r2SCAN+rVV10 gives rhombohedral K12Hg2BiTe5 (potassium mercury bismuth telluride) (R-3m) an E_f of -0.98 eV/atom.

DFT (LDA) predicts that B-type Dy2O3 has an E_f of -3.92 eV/atom. Experimentally, Dy2O3 (Ia-3) has a formation enthalpy of -445.2 kcal/mol, or -3.861 eV/atom (298 K).

DFT (r2SCAN) gives rhombohedral CdSnSe2 (cadmium tin selenide) (R-3m) an E_f of -0.52 eV/atom.

DFT (r2SCAN) predicts that NiIrO3 (R3c) has an E_f of -0.91 eV/atom.

DFT-PBEsol predicts that Zr15WO9N16 (R3) has an E_f of -2.17 eV/atom.

SCAN predicts that trigonal Cr3SnC6SbTe2 (P3m1) has an E_f of -0.06 eV/atom.

DFT (r2SCAN) predicts that orthorhombic YHO (Pnma) has an E_f of -2.50 eV/atom.

DFT (r2SCAN) gives SiPoO4 (I41/amd) an E_f of -2.02 eV/atom.

hybrid DFT (HSE06) predicts that orthorhombic Ba2CaSnTe4 (barium calcium tin telluride) (Pmc21) has an E_f of -1.51 eV/atom.

DFT-PBEsol gives Y6Zr21C26 (Fm-3m) an E_f of -0.74 eV/atom.

DFT (r2SCAN) gives AgVO4 (C2/c) an E_f of -1.40 eV/atom.

HSEsol gives ZnSO4 (Pnma) an E_f of -1.60 eV/atom. In experiments on ZnSO4 (Pnma), the formation enthalpy is -983 kJ/mol (powder, standard thermochemical table).

DFT (r2SCAN) predicts that cubic SiC (I-43d) has an E_f of 0.25 eV/atom. As measured, SiC (F-43m) has a formation enthalpy of -73.19 kJ/mol (298.15 K).

DFT (r2SCAN) predicts that hexagonal Hf-Ti-Cu compound HfTiCu (P63/mmc) has an E_f of 0.04 eV/atom.

DFT (r2SCAN) predicts that Fe2VSi (P42/mmc) has an E_f of -0.33 eV/atom.

DFT-PBEsol predicts that rhombohedral Pd3Te2 (palladium telluride) (R32) has an E_f of -0.39 eV/atom.

DFT (r2SCAN) predicts that NaLiSiB3 (P-3m1) has an E_f of -0.09 eV/atom.

DFT (r2SCAN) gives orthorhombic Rb6Al3H4F11 (Pmm2) an E_f of -2.65 eV/atom.

r2SCANh gives Sr16Bi7PtSc7SnO48 (P-1) an E_f of -2.60 eV/atom.

DFT (r2SCAN) predicts that tetragonal La2Gd2Si2O7S3 (I41/amd) has an E_f of -3.18 eV/atom.

r2SCAN+rVV10 gives Bi2Cu4Sb2O4S5 (I4/mmm) an E_f of -0.68 eV/atom.

r2SCAN+rVV10 gives tetragonal Y4PbSb3 (yttrium lead antimonide) (I4/mmm) an E_f of -1.18 eV/atom.

DFT (r2SCAN) predicts that D019 Fe3Sn (P63/mmc) has an E_f of 0.06 eV/atom.

hybrid DFT (HSE06) predicts that cubic Ag24(NO4)(AsO4)7 (I23) has an E_f of -0.58 eV/atom.